First-principles data

## Al8As4GaInP6 in Pm
r2SCAN50 results
calculated smallest direct gap: 4.234 eV

## Cd2Pb2S5Sn in I4mm, +0.5% (110) biaxial strain
GAM results
calculated smallest direct gap: 1.023 eV

## H3Sb in Ama2
sX-LDA results
remark: doubtful: it relaxed to a cell whose proportions differ from the given one's by over 8%
calculated smallest direct gap: 3.277 eV

## Be3Pb3S2Se4 in Cm, +1.5% uniaxial strain parallel to [010]
GLLB-SC results
calculated smallest direct gap: 2.395 eV

## CGe in P3m1, in the unit cell of SiC
DSH results
calculated smallest direct gap: 4.762 eV

## PoSe2 in R-3m
TASK results
calculated smallest direct gap: 1.065 eV

## CaHfN2O8 in P-3
DD-r2SCANH results
calculated smallest direct gap: 7.031 eV

## C6HfSi2Ti3 in P3m1, uniaxial [11-20] strain of +2.4%, laterally clamped
GGA-PBEsol results
calculated smallest direct gap: 0.823 eV

## AsGa3In3NP4 in P1, biaxially strained by +1.5% in the (010) plane, cell otherwise fixed
r2SCAN0 results
calculated smallest direct gap: 1.695 eV

## O8Si3Ti in P2/m, biaxially strained by +1.5% in the (001) plane, cell otherwise fixed
optB86b-vdW results
calculated smallest direct gap: 1.176 eV

## C10H10Br4N2Pt in C2/m, +3% shear strain between [001] and [010]
HSE06+D3 results
calculated smallest direct gap: 1.782 eV
energy relative to the unstrained cell: -0.056 meV/atom
shear stress: 0.010 GPa

## GaO2SbSe in P4mm, biaxially strained by +1.5% in the (001) plane, cell otherwise fixed
HSE results
calculated smallest direct gap: 2.352 eV
median energy of the optical transitions: 5.513 eV
energy relative to the unstrained cell: 6.309 meV/atom
mean in-plane stress, positive in tension: 4.147 GPa

## As4Ga2Sr3 in C2/c, +1.6% (100) biaxial strain
AM05 results
calculated smallest direct gap: 0.739 eV

## AsBiGa2 in I-42d, at 4.5 gigapascals
SOGGA11-X results
calculated smallest direct gap: 1.706 eV

## S2Se2SnTi in P-3m1
r2SCAN+rVV10 results
calculated smallest direct gap: 0.252 eV

## C8H8N2O2 in C2/c, at 3 GPa
evGW0@PBEsol results
calculated smallest direct gap: 4.501 eV

## Li2CuAsS4 in Pc
r²SCAN results
calculated smallest direct gap: 1.678 eV

## C6Cl2N2S4 in P21/c
optB88-vdW results
calculated smallest direct gap: 1.024 eV

## LaRbS2 in P63/mmc, in the unit cell of RbYbS2
HSE results
calculated smallest direct gap: 3.153 eV

## Al7As3P2Sb2 in Cm, in the unit cell of Ga7P2As3Sb2
HSE results
calculated smallest direct gap: 1.280 eV

## HgMg2SSe3Zn in Cm
HSE results
calculated smallest direct gap: 2.221 eV
hole mass (harmonic mean over directions): 0.396 m_e

## Au2HgSSe3Si in Cm
HSE results
calculated smallest direct gap: 1.612 eV
median energy of the optical transitions: 5.503 eV

## Cd6MgS7 in R3m, biaxially strained by +1.5% in the (0001) plane, cell otherwise fixed
r²SCAN results
calculated smallest direct gap: 1.700 eV

## Rb2MgCdF6 in Fm-3m
HSE results
calculated smallest direct gap: 7.255 eV

## BrI in Cmcm, -3% (001) biaxial strain
revPBE0 results
calculated smallest direct gap: 3.165 eV

## BaAg2C2O6 in P-3
DD-r2SCANH results
calculated smallest direct gap: 6.238 eV

## C6F4I2 in P21/c, at 2 GPa
HSE06+D3 results
calculated smallest direct gap: 4.029 eV

## MgS4Zn3 in P-43m
HSE results
calculated smallest direct gap: 3.508 eV
hole mass (harmonic mean over directions): 0.458 m_e
shear modulus (Hill average): 29.89 GPa
Young's modulus (Hill average): 78.58 GPa
elastic constant C11: 94.87 GPa
elastic constant C12: 58.55 GPa
lab value: Zn0.75Mg0.25S (alloy, P63mc): band gap 3.95 eV (film, 300 K, optical transmission)

## half-Heusler GePtTi in F-43m, +1.2% (110) biaxial strain
B3PW91 results
calculated smallest direct gap: 2.851 eV

## Ag2AlSScTe3 in P1
HSE results
calculated smallest direct gap: 2.478 eV
hole mass (harmonic mean over directions): 0.703 m_e

## C10H8Cl2F2N2Pt in P-1
HISS results
calculated smallest direct gap: 4.316 eV

## C6H14N2 in P21/c, +0.75% (001) biaxial strain
rVV10 results
calculated smallest direct gap: 4.277 eV